Benchmark for ScCuSn (P63mc)

Lattice constant a. In the lab it is 4.388 Å (powder and single-crystal XRD). Calculations give 4.379 Å with r2SCAN meta-GGA.

Lattice constant c. Measurements give 6.83 Å (powder and single-crystal XRD). Calculations give 6.893 Å with r2SCAN meta-GGA.